Computed values

compound & symmetry & system & functional & remark & result & experiment \\
\hline
MnFe & Pm-3m & - & r2SCAN & - & largest atomic magnetic moment 3.26 μ_B; saturation magnetic polarisation Js 0.00 T; modulus of the electron spin polarization P(EF) 0.00 %; ferromagnetic stabilization energy relative to the lowest competing magnetic order -123 meV per magnetic atom & - \\
Mn2Pd & Cmcm, #63 & - & r2SCAN & - & density 8.05 g/cc; ΔE vs. competing phases 20 meV/atom; cohesive energy of the solid 3.86 eV atom⁻¹; DOS(EF) 0.63 per eV per atom & - \\
ScCr2N2 & R-3m & no spin & r2SCAN & - & density 5.84 g/cc; cohesive energy of the solid 4.94 eV atom⁻¹; DOS(EF) 0.835 per eV per atom & - \\
(1 1 0)-oriented Mn7Cu2Ga3 surface & Immm, #71 & - & r2SCAN & - & specific surface energy 1.58 J/m^2 & - \\
Mg3MoN4 & P21/m, #11 & - & HSE06 & - & computed Eg^dir 3.64 eV & - \\
Sr3Co2O5Br2 & Cmce, #64 & - & r2SCAN+U+rVV10 & - & average volume per atom 16.5 Å^3/atom & - \\
TaC2O6 & P1 & - & r2SCAN+rVV10 & - & enthalpy of formation -1.96 eV atom⁻¹ & - \\
Mn11Si9N20 & I-4, #82 & - & r2SCAN & - & density 4.45 g/cc; ΔE vs. competing phases 24 meV/atom; cohesive energy of the solid 5.31 eV atom⁻¹; DOS(EF) 0.03 per eV per atom & - \\
Ti4B2C3 & P-3m1 & no spin & r2SCAN & - & average volume per atom 9.6 Å^3/atom & - \\
TiReO4 & I41md, #109 & - & r2SCAN & - & bulk elastic modulus 266 GPa & - \\
SrLa3Ni2O8 & Amm2, #38 & transition: either & HSE06 fit to orders & - & Curie–Weiss temperature ΘCW from a spin-model fit to HSE06 energies of magnetic orders 178 K & - \\
zinc blende aluminum monophosphide & - & - & HSE06 & - & computed Eg^dir 4.16 eV & smallest direct gap 3.62 eV (zincblende, 298 K) \\
Na3LaOs2Si2O12 & P21, #4 & - & HSE06 & - & computed Eg^dir 2.27 eV; density 5.50 g/cc; ΔE vs. competing phases 67 meV/atom & - \\
lithium zinc phosphide (LiZnP) & F-43m, #216 & (3 3 1) facet & r2SCAN & - & specific surface energy 0.68 J/m^2 & - \\
Rh6BeAl5 & P4/mmm, #123 & - & the RPA on formation and cohesion (on r2SCAN's orbitals) & - & RPA energy of formation ΔEf -1.05 eV atom⁻¹; RPA cohesive energy 5.48 eV atom⁻¹ & - \\
Ra2RhO5 & Pnma, #62 & - & HSE06 & - & computed Eg^dir 1.62 eV & - \\
filled skutterudite LaFe4Sb12 & - & - & r2SCAN & - & bulk elastic modulus 73 GPa & bulk modulus 88.9 GPa (polycrystal, experimental value quoted from Recknagel et al.) \\
La2PdAs2 & P63/mmc, #194 & - & the RPA on formation and cohesion (on r2SCAN's orbitals) & from grey As & RPA energy of formation ΔEf -1.46 eV atom⁻¹ & - \\
FePdSnGeS4 & P1 & - & r2SCAN+rVV10 & - & density 4.92 g/cc; ΔE vs. competing phases 193 meV/atom; cohesive energy of the solid 3.99 eV atom⁻¹; DOS(EF) 0.19 per eV per atom & - \\
AuBS2 & I-42d, #122 & - & r2SCAN & - & average volume per atom 16.0 Å^3/atom & - \\
InTi3N5 & P-1, #2 & - & r2SCAN & - & average volume per atom 11.4 Å^3/atom & - \\
YMgCu4 & P63mc, #186 & - & the RPA on formation and cohesion (on r2SCAN's orbitals) & - & RPA cohesive energy 3.35 eV atom⁻¹; RPA energy of formation ΔEf -0.24 eV atom⁻¹ & - \\
dilithium manganese silicate (Li2MnSiO4) & Pc, #7 & - & HSE06 & - & enthalpy of formation -2.48 eV atom⁻¹ & - \\
Sn3O2 & P4/nmm, #129 & - & r2SCAN+rVV10 & - & net spin moment 0.00 μ_B/atom & - \\